With r2SCAN, we obtain for rhombohedral AlBNAs (R3m, rhombohedral) a cell parameter a of 3.250 Å, a c of 16.25 Å, a crystallographic density Dx of 4.247 g/cm³, a mean distance to the closest neighbouring atom of 1.796 Å, a minimum first-shell distance around As of 2.047 Å and a d_max from As to its first coordination shell of 2.047 Å.

Calculations on orthorhombic ordered Si0.5Ge0.5 (Pmma, orthorhombic) (-1.5% equibiaxial strain in (001)) with r2SCAN yield a cell parameter a of 3.862 Å, a b-axis lattice constant of 3.867 Å, a c of 5.603 Å, a crystallographic density Dx of 3.997 g/cm³, a mean distance to the closest neighbouring atom of 2.369 Å and a minimum first-shell distance around Si of 2.353 Å.

With r2SCAN, we obtain for GaBAs2 (R3m) (+0.8% biaxial strain in the (0001) plane) a cell parameter a of 3.726 Å, a c of 18.35 Å, a crystallographic density Dx of 5.202 g/cm³, a mean distance to the closest neighbouring atom of 2.185 Å, a minimum first-shell distance around As of 2.069 Å and a d_max from As to its first coordination shell of 2.438 Å.

Calculations on tetragonal CaPd2As2 (I4/mmm, tetragonal) with r2SCAN yield a cell parameter a of 4.302 Å, a c of 10.25 Å, a crystallographic density Dx of 7.053 g/cm³ and a mean distance to the closest neighbouring atom of 2.650 Å. Experiment gives it a = 4.282, c = 10.088 Å (ThCr2Si2-type, collapsed tetragonal, powder XRD).

With PBEsol, we obtain for periclase (MgO) (-1.2% equibiaxial strain in (111)) a cell parameter a of 4.189 Å, a crystallographic density Dx of 3.643 g/cm³, a mean distance to the closest neighbouring atom of 2.094 Å, a minimum first-shell distance around O of 2.094 Å, a d_max from O to its first coordination shell of 2.094 Å and an ε⊥ (normal to the (111) plane) of 0.420 %. As measured, unstrained MgO (fcc, Fm-3m) has a = 4.2 Å. As measured, unstrained MgO (periclase, Fm-3m) has a density of 3.6 g/cm³ (specific gravity).

Calculations on rhombohedral Hf2CN (R3m, rhombohedral) with PBEsol yield a cell parameter a of 3.490 Å, a c of 16.98 Å, a crystallographic density Dx of 10.66 g/cm³ and a mean distance to the closest neighbouring atom of 2.123 Å.

With PBEsol, we obtain for hexagonal ordered W0.25Mo0.75N (P-6m2, hexagonal) a cell parameter a of 2.835 Å, a c of 11.34 Å, a crystallographic density Dx of 11.11 g/cm³ and a mean distance to the closest neighbouring atom of 2.141 Å.

With r2SCAN, we obtain for tetragonal LaC2 (I4/mmm) (+1.2% biaxial strain in the (001) plane) a cell parameter a of 4.002 Å, a c of 6.563 Å, a crystallographic density Dx of 5.149 g/cm³, a mean distance to the closest neighbouring atom of 1.737 Å, a minimum first-shell distance around C of 1.287 Å and a d_max from C to its first coordination shell of 1.287 Å. Experimentally, unstrained LaC2 (CaC2 type, I4/mmm) has a density of 5290 kg/m³. Experimentally, unstrained LaC2 (I4/mmm) has a = 3.934, c = 6.572 Å (diffraction).